crystal; space group; system; method; remark; result; experiment
polar orthorhombic (space group No. 29) HfO2 with Sc on 6.25% of cation sites, compensating V_O on 1.56% and uncompensated V_O on 1.56% of O sites; -; cell and ions relaxed to zero stress, single Hf30Sc2O62 SQS cell; DFT (r2SCAN); not checked against measurements; "lattice constant a 5.235 Å; lattice constant b 5.026 Å; lattice constant c 5.063 Å"; -
Be,O-codoped wurtzite Al0.75Sc0.25N with 2.08% of the cation sites occupied by Be and 2.08% of the anion sites by O; -; cell and ions relaxed to zero stress, single Al35Sc12BeN47O SQS cell; DFT (PBEsol); not checked against measurements; "lattice constant a 3.227 Å; lattice constant c 4.975 Å"; -
rock salt AlN with Nd on 8.33% of the cation sites; -; stress-free, one quasi-random Al44Nd4N48 cell; DFT (LDA); not checked against measurements; lattice constant a 4.155 Å; -
cubic (zinc blende) GaN with 12.5 cation% substitutional Ca and compensating N vacancies (4.17% of N sites); -; cell and ions relaxed to zero stress, single Ga42Ca6N46 SQS cell; DFT (r2SCAN); not checked against measurements; lattice constant a 4.587 Å; -
perovskite-structured LaYO3; -; space group 62 (Pnma), zero applied stress, pseudo-cubic basis with c ≥ b ≥ a; r2SCAN+rVV10; -; "lattice constant a 4.225 Å; lattice constant b 4.225 Å; lattice constant c 4.245 Å; volume per formula unit 75.74 Å³"; -
Ge/Ti co-substituted Pca2₁ Hf0.5Zr0.5O2 (Ge on 6.25% of cation sites, Ti on 6.25% of cation sites); -; cell and ions relaxed to zero stress, single Hf14Zr14Ge2Ti2O64 SQS cell; DFT (LDA); not checked against measurements; "lattice constant a 5.202 Å; lattice constant b 4.952 Å; lattice constant c 4.991 Å"; -
B3-type AlN with cation-site occupancies of 4.17% Mg and 4.17% Ti; -; cell and ions relaxed to zero stress, single Al44Mg2Ti2N48 SQS cell; DFT (PBEsol); not checked against measurements; lattice constant a 4.398 Å; -
rutile-type TiO2 with 2 substitutional Al on the Ti sublattice and 1 vacancy on the O sublattice per 16-formula-unit cell; -; lowest-energy arrangement considered, (101) film with in-plane lattice parameters fixed to those of RuO2, SG P1, axes as in ideal rutile; r2SCAN+rVV10; "not checked against measurements; the rutile cell can't hold a distortion that may lower it; for one orientation of the dopants"; "lattice constant a 4.597 Å; lattice constant b 4.466 Å; lattice constant c 2.951 Å; volume per formula unit 30.29 Å³; largest deviation of a cell angle from 90° 1.0 degrees"; -
polar o-ZrO2 with 3.12% of the cations replaced by Sn; -; cell and ions relaxed to zero stress, single Zr31SnO64 SQS cell; DFT (LDA); not checked against measurements; "lattice constant a 5.215 Å; lattice constant b 5.015 Å; lattice constant c 5.032 Å"; -
anatase TiO2 co-doped with 1 Mg and 2 Ta on Ti sites per 16 formula units; -; space group P-4m2, lowest-energy configuration sampled, fully relaxed at zero pressure, a ≤ b in the parent anatase frame; DFT (LDA); not checked against measurements; "lattice constant a 3.760 Å; lattice constant b 3.760 Å; lattice constant c 9.577 Å; volume per formula unit 33.86 Å³"; -
Pca21-phase Hf0.5Zr0.5O2 doped with 6.25% La and 3.12% Ti (cation-site basis) and containing 1.56% compensating O vacancies (O-site basis); -; cell and ions relaxed to zero stress, single Zr15Hf14La2TiO63 SQS cell; hybrid DFT (HSE06); not checked against measurements; "lattice constant a 5.287 Å; lattice constant b 5.069 Å; lattice constant c 5.112 Å"; -
W-substituted SrTiO3 perovskite (1 W replacing Ti, 1 Sr vacancy, 8-f.u. cell); -; lowest arrangement found, stress-free, space group R3, pseudocubic axes a ≤ b ≤ c; DFT (LDA); not checked against measurements; "lattice constant a 3.854 Å; lattice constant b 3.854 Å; lattice constant c 3.854 Å; volume per formula unit 57.26 Å³; mean bond angle at the anions that join octahedra 170.2 degrees; largest deviation of a cell angle from 90° 0.1 degrees"; -
ScPdSi; Pnma; b is the shortest and c the longest lattice vector; DFT (r2SCAN); -; "lattice constant a 6.575 Å; lattice constant b 4.054 Å; lattice constant c 7.433 Å"; a = 6.558, b = 4.07, c = 7.416 Å (orthorhombic TiNiSi type, 300 K, powder X-ray diffraction, on the paper's own axes)
rock salt-type AlN:La (4.17% of cations); -; cell and ions relaxed to zero stress, single Al46La2N48 SQS cell; DFT (PBEsol); not checked against measurements; lattice constant a 4.123 Å; -
GaN in the wurtzite structure; -; (0001) film, biaxial in-plane strain of 0%; DFT (LDA); not checked against measurements; "lattice constant a 3.153 Å; lattice constant c 5.141 Å"; -
wurtzite GaN doped with Ti (18.8% of cation sites), charge-compensated by cation vacancies (6.25% of cation sites); -; cell and ions relaxed to zero stress, single Ga36Ti9N48 SQS cell; DFT (PBEsol); not checked against measurements; "lattice constant a 3.214 Å; lattice constant c 5.153 Å"; -